1. Sr2SnTiO6 (space group Fm-3m), at 10 GPa: DFT-PBE average volume per atom 12 Å^3/atom
2. Mn2Pd (space group P-3m1): DFT-PBE (remark: doubtful) average volume per atom 12 Å^3/atom
3. Cu2InAlO4 (space group Imm2): SevenNet-l3i5+D3(BJ) (machine-learned potential) formation energy per atom -1.6 eV atom⁻¹
4. tetragonal perovskite PTO, uniaxial [100] strain of +3%, laterally clamped: PET-OMAD-S (machine-learned potential) lowest optical-branch frequency at the BZ center (negative for an imaginary mode) 70.23 cm^-1
5. ordered Ge0.5Si0.5C (space group P-4m2), biaxially strained by -2.25% in the (001) plane, cell otherwise fixed: DFT (LDA) directional harmonic mean hole mass ⟨1/mh*⟩⁻¹ 0.434 m0, E_strained − E_unstrained 18.66 meV/atom, mean in-plane normal stress in the tension-positive convention -12.45 GPa
6. Rb2K3Cl5 (space group C2/m), +2% biaxial strain in the (001) plane, other dimensions held: DFT-PBEsol effective mass of electrons 0.38 m0
7. epsilon-gallium selenide, under uniaxial strain of +1.2% in the [11-20] direction: PBE+D3(BJ) c-axis lattice parameter 15.80 Å, calculated density 5.025 g/cm^3, mean NN distance 2.460 Å, shortest Se nearest-neighbour distance 2.476 Å, longest Se bond length in the first coordination shell 2.485 Å, mean lateral strain ε_lat -0.290 %; vs measured: unstrained GaSe (P-6m2): c = 15.95 Å (295 K); unstrained GaSe (hexagonal (lamellar)): density = 5.01 g/cm³
8. Ga4P2AsSb (space group Pmm2): HSE06@PBE computed Eg (direct) 0.970 eV